orthorhombic Ga3AlN2Sb2 (Cmm2)
functional: MACE-MPA-0 (machine-learned potential)
remark: doubtful: it relaxed to a cell whose proportions differ from the given one's by over 8%; without LO-TO splitting
top zone-centre optical mode: 506 cm^-1

Au5AgSn2 (Amm2), at 5 GPa
functional: DFT (PBEsol)
lattice parameter a: 4.923 Å
cell length b: 5.801 Å
lattice constant c: 9.976 Å
ρ_calc: 15.50 g/cm3
avg. NN distance rNN: 2.859 Å
avg. NN distance at the Au site (12 neighbors): 2.931 Å

indium monoselenide, sheet
functional: DFT (PBEsol)
directional harmonic mean hole mass ⟨1/mh*⟩⁻¹: 0.645 m0

orthorhombic CoNbSi2 (Pmmm)
functional: DFT (r2SCAN)
mean atomic volume: 13.0 Å³ per atom

Al2Cu (Fm-3m), at 20 GPa
functional: DFT (r2SCAN)
average DOS within approximately ±0.2 eV of the Fermi level: 0.248 states/eV per atom
average electron speed at the Fermi level: 12.11 10⁵ m/s

hexagonal WMoRu6 (P-6m2)
functional: MACE-MPA-0 (machine-learned potential)
remark: without LO-TO splitting
top zone-centre optical mode: 193 cm^-1

CSi3 (P-4m2), +6.75% shear strain between [100] and [001]
functional: GFN1-xTB (tight binding)
DOS at EF: 0.095 states/eV per atom
strain energy: 20.45 meV atom⁻¹
shear stress: 6.019 GPa

tetragonal LiBSiO4 (I-4)
functional: HSE06@PBE
calculated E_gap: 8.31 eV

monoclinic B4N3Sb (C2/m)
functional: r²SCAN+SOC
remark: doubtful
average DOS within approximately ±0.4 eV of the Fermi level: 0.099 states/eV per atom

orthorhombic calcium iridate (Cmcm), under an applied pressure of 16 GPa
functional: DFT (PBEsol)
remark: doubtful
total magnetic moment per atom: 0.07 μB/atom
measured: CaIrO3 (Cmcm) at ambient pressure: saturation moment per atom 0.008 μB (polycrystal, 5 K, SQUID magnetometry)

cubic Pd4C (Pm-3m)
functional: DFT (LDA)
DOS at EF: 0.871 states/eV per atom

rhombohedral Bi3AlO6 (R3)
functional: DFT (PBEsol)
E_f: -1.64 eV/atom